First-principles data

PBEsol+DMFT predicts that SnMn4Se2Te3 [No. 119] has a largest screened d-shell local moment in the paramagnetic phase of 4.817 μB and an instantaneous d-shell moment (maximum over sites) of 4.835 μB.

GW (G0W0 from PBE) predicts that ScGaAlN3 [No. 156] (+3.6% shear strain between [0001] and [11-20]) has a theoretical band gap Eg of 2.43 eV.

HSE06 gives Cu4In2Al2S6TeSe [P1] (at 0.5 GPa) a theoretical minimum direct band gap of 1.851 eV.

HSE06 gives Al4As3Sb [No. 115] a theoretical band gap Eg of 1.68 eV.

OFR2 gives BaRh3Zn2 [P6/mmm] (-1.2% biaxial strain in the (0001) plane) (remark: doubtful: the average over energy may be far from the value at the Fermi level itself, and can even change the other way) an average DOS within approximately ±0.2 eV of the Fermi level of 1.098 states/eV per atom.

PET-MAD-S 1.6 (machine-learned potential) gives Au2In2C3 [R3m] (remark: without LO-TO splitting) a highest Γ-point phonon frequency of 542 1/cm.

MACE-MPA-0 (machine-learned potential) predicts that Zr4AgC2Bi [No. 187] has an enthalpy of formation of -0.60 eV atom⁻¹.

PET-OMat-S (machine-learned potential) gives Nb2Co3Cu [R-3m] a Voigt–Reuss–Hill shear modulus of 90.78 GPa, a VRH Young's modulus of 234.8 GPa, an elastic constant C11 of 331.3 GPa, an elastic constant C12 of 123.8 GPa, an elastic constant C13 of 122.0 GPa and an elastic constant C33 of 304.2 GPa.

r²SCAN predicts that Ag3PS4 [P-43m] has a volume of 21.7 Å³ per atom. When Ag3PS4 (Pmn21) is measured, the volume is 21.32 Å³/atom (diffraction).

r2SCAN+rVV10 gives Ba2TaO4 [No. 139] a volume of 15.9 Å³ per atom.

r²SCAN gives MnNi2Li [No. 225] (on the lattice of MnPd2Li) an average DOS within approximately ±0.2 eV of the Fermi level of 0.507 states/eV per atom, a mean Fermi speed of 5.214 10⁵ m/s, a spin polarization around the Fermi energy of -38.48 % and a maximum local spin moment of 3.826 μB.

r²SCAN predicts that Pb2ZnHgTe4 [No. 10] (at 6 GPa) has a maximum first-shell bond length around mercury of 2.971 Å and a ΔV/V of -9.529 %.

TPSS gives CsPbSb [No. 186] a volume of 44.6 Å³ per atom.

optB88-vdW predicts that C5H8F4N2O [No. 15] (at 1.5 GPa) has a theoretical minimum direct band gap of 4.324 eV.

HSE06 predicts that CuIn3P2Te2 [No. 115] has a theoretical minimum direct band gap of 0.811 eV.

HSE06+D3 gives CBrN [No. 59] (+1.6% biaxial strain in the (010) plane, other dimensions held) a theoretical minimum direct band gap of 6.520 eV, a ΔE vs. the undeformed cell of 0.792 meV/atom and a mean in-plane stress (negative in compression) of 0.492 GPa.

B3LYP gives AgGaS2 [P3m1] a theoretical band gap Eg of 1.89 eV. In the lab, AgGaS2 (I-42d) shows a band gap of 2.7 eV (77 K, photoluminescence excitation).

r²SCAN gives WMo3 [No. 10] (-0.75% uniaxial strain along [001]) a volume of 15.7 Å³ per atom.

PBEsol predicts that Au3Cu2 [No. 164] (+2.4% uniaxial strain along [11-20]) (remark: doubtful) has a ΔE vs. the undeformed cell of -0.824 meV/atom.

HSEsol predicts that Mg2Ru3O8 [No. 12] (remark: doubtful) has a theoretical band gap Eg of 0.56 eV.

HSE06 predicts that SrAl2As2 [No. 166] has a theoretical band gap Eg of 0.63 eV.

SevenNet-l3i5 (machine-learned potential) gives Mn2FeAl3 [No. 123] an enthalpy of formation of -0.34 eV atom⁻¹.

PBEsol+SOC gives CaLaFe4Si4 [No. 123] an average DOS within approximately ±0.2 eV of the Fermi level of 0.766 states/eV per atom.

HSE06 gives Cu2HgGeTe4 [Ama2] (remark: doubtful: it includes the strain energy of another functional's geometry) an energy relative to the I-42m ordering of 83.14 meV/atom.